Calculated properties

Compound, Symmetry, Case, Functional, Remark, Result, lab value
ordered In0.6Al0.4Sb, I-4m2, -, MACE-MPA-0 (machine-learned potential), -, volume per atom 33.4 Å3/atom, -
ordered Hg0.25Zn0.5Cd0.25Te, Pm, -, PET-MAD-S 1.6 (machine-learned potential), -, softest optical mode frequency at q = 0 (negative if unstable) 25.73 cm^-1, -
Ti6O, P-31m, "+2% uniaxial strain along [11-20], other dimensions held", PBEsol, -, theoretical energy gap 0.00 eV, -
Ta2MnVPt4, Cmmm, -, HISS, -, volume per atom 15.3 Å3/atom, -
Hf4ZnN2S, P-6m2, -, vdW-DF2, -, mean density of states in a window of roughly ±0.2 eV centred on EF 0.293 states/eV per atom, -
GaB3Sb2As2, Cm, -, SOGGA, without LO-TO splitting, top zone-centre optical mode 643 cm^-1, -
InGa2Zn, Pmmm, -, r2SCAN+SOC, -, mean density of states in a window of roughly ±0.2 eV centred on EF 0.349 states/eV per atom; average vF 10.36 10⁵ m/s, -
HfS2, I4/m, -, r2SCAN, without LO-TO splitting, top zone-centre optical mode 400 cm^-1, "HfS2 (1T, P-3m1): highest zone-centre phonon 340.2 cm⁻¹ (300 K, Raman scattering)"
CdHg5Se2Te4, Cm, -, PBEsol, -, formation energy from the elements -0.21 eV per atom, -
In5GaSe3S3, P3m1, +0.75% biaxial strain in the (0001) plane, r2SCAN+D3(BJ), -, strain perpendicular to the (0001) plane -0.568 %, -
InGa4PAs4, R3m, +0.75% biaxial strain in the (0001) plane, HSE06, -, theoretical energy gap 0.87 eV, -
La6LuScO2, Fm-3m, +1% biaxial strain in the (001) plane, PBEsol, -, volume per atom 26.1 Å3/atom, -
B4N3P, Cm, -, r2SCAN, -, volume per atom 7.3 Å3/atom, -
Bi4As2Se3, P-3m1, -3% uniaxial strain along [1-100], HSE06+D3, -, theoretical direct band gap 0.791 eV; E(ε) − E(0) 6.819 meV/atom; uniaxial stress (tension positive) -2.523 GPa, -
In7P2As3Sb2, R3m, -2.25% uniaxial strain along [1-100], r2SCAN, without LO-TO splitting, top zone-centre optical mode 316 cm^-1, -
Zr3N4 (trizirconium tetranitride), R-3m, "+1.6% biaxial strain in the (0001) plane, other dimensions held", r2SCAN, -, theoretical energy gap 1.45 eV, "unstrained Zr3N4 (cubic Th3P4 type, I-43d): band gap 1.6 eV (direct; spectroscopy combined with theory, soft X-ray spectroscopy)"